Computed values

| Crystal | Space group | Case | experimental value | Functional | Remark | Result |
|---|---|---|---|---|---|---|
| rhombohedral Sc₂SeTe₂ | R3m | - | - | rev-vdW-DF2 | - | cell volume per atom 27 Å3/atom |
| FeZrF6 | P4/mmm | P4/mmm order with 33% unlike pairs | - | PBEsol+DMFT | - | highest long-lived on-site d-electron moment in the paramagnetic (PM) phase 3.902 μB; largest instantaneous d-shell magnetic moment 3.915 μB |
| cubic LaCuO₃ | Pm-3m | at 4 GPa | LaCuO3 (P4/mmm) at ambient pressure: volume 11.59 Å³/atom (diffraction) | PET-OMat-S (machine-learned potential) | - | cell volume per atom 11 Å3/atom |
| orthorhombic Fe₅Ni₆Ge | Immm | - | - | PBEsol+DMFT | - | calculated band gap 0.0 eV |
| orthorhombic Fe₅PtPd₄ | Cmmm | - | - | MACE-MPA-0 (machine-learned potential) | - | formation energy from the elements -0.1 eV per atom |
| cubic GdNi₄In | F-43m | on the lattice of UNi4In | unstrained GdNi4In (F-43m): saturation moment per atom 1.15 μB (powder, 2 K, SQUID magnetometry) | HSE06 | doubtful | magnetic moment per atom 0.9 μ_B/atom |
| SrTa2Sb2O11 | Cm | - | - | r2SCAN | - | cell volume per atom 15 Å3/atom |
| orthorhombic FeCoPtPd | Pmmm | - | - | LDA | doubtful: it includes the strain energy of another functional's geometry | formation energy from the elements 0.0 eV per atom |
| CdZr3O | Cmcm | on the lattice of MgZr3O | - | TM | - | density of states within about 0.2 eV of the Fermi energy 0.693 states/eV per atom |
| orthorhombic SnPb₂TeO₄Br₂ | Amm2 | -1.2% biaxial strain in the (100) plane | - | HSE06 | - | calculated E_g (direct) 2.467 eV; directional harmonic mean hole mass ⟨1/m_h*⟩⁻¹ 1.061 m_0; strain energy 1.748 meV atom⁻¹; direction-averaged in-plane stress σ_ip (positive for tension) -1.164 GPa |
| C8H6O4 | P-1 | at 1 GPa | C8H6O4 (P-1) at ambient pressure: volume 9.85 Å³/atom (298 K, diffraction) | rVV10 | - | cell volume per atom 9 Å3/atom |
| tetragonal FeCo₂Ni | I-4m2 | -0.8% biaxial strain in the (001) plane | - | HSE06 | - | calculated band gap 0.0 eV |